Calculated properties

| crystal | symmetry | case | method | volume [Å³ per atom] | lab value |
|---|---|---|---|---|---|
| Ca3NbO5 | P21/c | no spin | r2SCAN meta-GGA | 13.0 | - |
| hexagonal K2FrAs | P63cm | - | r2SCAN meta-GGA | 42.5 | - |
| Sc2WN4 | Imma | - | r2SCAN+rVV10 | 12.3 | - |
| Ta2CuB2 | C2/m | - | r2SCAN meta-GGA | 11.3 | - |
| hexagonal Mo2N | P63/mmc | - | r2SCAN meta-GGA | 12.0 | Mo2N (I41/amd): volume = 11.76 Å³/atom (diffraction) |
| triclinic W26S53 | P1 | - | r2SCAN+D4 | 19.1 | - |
| trigonal VSnGa2O4 | P3 | - | r2SCAN+U+rVV10 | 12.9 | - |
| tetragonal Ta2IrO7 | P4/mbm | - | r2SCAN+rVV10 | 12.7 | - |
| orthorhombic VCrAgO4 | Pma2 | - | r2SCAN+U | 11.1 | - |
| tetragonal Sn2MgAs2 | I41/amd | - | r2SCAN+rVV10 | 29.0 | - |
| monoclinic V2ZrS5 | C2/m | - | r2SCAN+rVV10 | 19.0 | - |
| rhombohedral Al2CuSiTe6 | R-3m | - | r2SCAN+rVV10 | 25.9 | - |
| monoclinic Ir2Sc2B | C2/m | - | r2SCAN meta-GGA | 14.8 | - |
| orthorhombic TiPdO2 | Pmma | - | r2SCAN+U | 12.4 | - |
| tetragonal BiGa5P4 | I-4 | - | r2SCAN+rVV10 | 21.9 | - |
| GaNbSbO5 | P-1 | - | r2SCAN+rVV10 | 12.7 | - |